{"formula": "ordered Ge0.5Si0.5O2", "sg": "P63, No. 173", "case": "at 12 GPa", "xc": "WC", "mean atomic volume [Å^3/atom]": 14.0}
{"formula": "GeSi2N4", "sg": "Cc, No. 9", "case": "-2.25% biaxial strain in the (001) plane", "xc": "GFN1-xTB (tight binding)", "mean atomic volume [Å^3/atom]": 10.6}
{"formula": "CuSe", "sg": "P63/mmc, No. 194", "case": "started as NiAs type", "xc": "PBE+D3(BJ)", "mean atomic volume [Å^3/atom]": 16.4}
{"formula": "Ti", "sg": "P6/mmm", "case": "+1.6% biaxial strain in the (11-20) plane", "xc": "GFN1-xTB (tight binding)", "mean atomic volume [Å^3/atom]": 18.5, "measured": "unstrained Ti (P63/mmc): volume = 17.64 Å³/atom (diffraction)"}